With DFT-PBEsol, we obtain for PbTa2O6 (Pnma) (+0.8% uniaxial strain along [001]) a volume of 13 Å³/atom.
Calculations on Lu2S3 (R-3c) (-2% uniaxial strain along [11-20]) with DFT-PBEsol yield a mean transverse strain of 0.738 %.
With PET-OMat-S (machine-learned potential), we obtain for rutile chromium dioxide ((110) in-plane biaxial strain of -0.8%) an energy relative to the unstrained cell of 2.110 meV/atom and a mean in-plane stress, positive in tension of -4.277 GPa.
Calculations on Li1 Na3 O2 (R-3m, rhombohedral) with DFT (LDA) yield a calculated smallest direct gap of 1.136 eV.
Calculations on KTaO3 (Pm-3m) (-3.6% biaxial strain in the (001) plane) with DFT-PBEsol yield a volume of 12 Å³/atom. In experiments on unstrained KTaO3 (Pm-3m), the volume is 12.69 Å³/atom (298 K, diffraction).
Calculations on Se1 Te1 Zn2 (P-4m2, tetragonal) ((100) in-plane biaxial strain of +0.5%) with DFT-PBE yield a lowest optical phonon at the zone centre (negative if imaginary) of 59.69 cm⁻¹.
With DFT-r2SCAN, we obtain for Hf4ZrN5 (I4/mmm) a density of states within about 0.2 eV of the Fermi level of 0.293 states/eV per atom.
With r2SCAN+D3(BJ), we obtain for C6 Ge5 Pb1 (P3m1, trigonal) a hole mass (harmonic mean over directions) of 0.460 m_e.
With PET-OMAD-S (machine-learned potential), we obtain for NbGaC2 (P-3m1) a formation energy of 0.3 eV/atom.
Calculations on Hg2 S3 Se1 Zn2 (Pmm2, orthorhombic) (uniaxial strain ∥ [100]: +0.8%) with DFT-PBE yield a longest distance from Se to its first shell of neighbours of 2.674 Å and a mean transverse strain of -0.250 %.
With SCAN, we obtain for O1 S1 Sn1 (P213, cubic) a calculated smallest direct gap of 0.699 eV.
Calculations on WO3 (Pm-3m) (+1.5% uniaxial strain along [111]) with DFT-PBE yield an energy relative to the unstrained cell of 1.865 meV/atom and a uniaxial stress, positive in tension of 2.887 GPa.